formula	space group	method	atomic volume [Å³ per atom]	lab value
trigonal PtIrRh	P3m1	r2SCAN meta-GGA	14	-
monoclinic YK3Sb2Te6	C2/m	r2SCAN+rVV10	35	-
tetragonal AlPd2Mg	P4/mmm	r2SCAN meta-GGA	15	-
trigonal NaRbPoCl6	P312	r2SCAN+rVV10	33	-
monoclinic UTl2Si4O12	C2/c	r2SCAN meta-GGA	16	-
K4NaH5	R-3m	r2SCAN meta-GGA	21	-
monoclinic Al2CuY8	C2/m	r2SCAN meta-GGA	28	-
Rh4PtZn2Sn	P4/mmm	r2SCAN meta-GGA	15	-
Cd3PuO6	R-3	r2SCAN meta-GGA	14	-
tetragonal Am2RaCs2O7	I4/mmm	r2SCAN meta-GGA	19	-
BiZrSi2O8	I-4m2	r2SCAN meta-GGA	12	-
Ti4GeC2	Cmcm	r2SCAN meta-GGA	13	-
CaSc2MgZn4	R-3m	r2SCAN meta-GGA	19	-
orthorhombic AlInCa3	Cmcm	r2SCAN meta-GGA	30	-
orthorhombic Ni4LaSi	Cmmm	r2SCAN meta-GGA	14	-
hexagonal Os2Pr	P63/mmc	r2SCAN meta-GGA	19	Os2Pr (Fd-3m): volume = 18.75 Å³/atom (diffraction)
K8Au2O3	C2/m	r2SCAN+rVV10	31	-
trigonal MnNaCsCl6	P312	r2SCAN+U+rVV10	32	-
orthorhombic Sn2AlGaBa3	Imm2	r2SCAN meta-GGA	36	-
tetragonal RuAcAsH	P4/nmm	r2SCAN meta-GGA	19	-
monoclinic PuCaO2I	P21/m	r2SCAN meta-GGA	23	-
orthorhombic Eu2(CO3)2(C2O4)·2H2O	Amm2	r2SCAN meta-GGA	13	volume = 13.10 Å³/atom (101 K, diffraction)
CsCeHg2Br8	P-1	r2SCAN+rVV10	36	-
monoclinic NiCoZr4As2	Pm	r2SCAN meta-GGA	18	-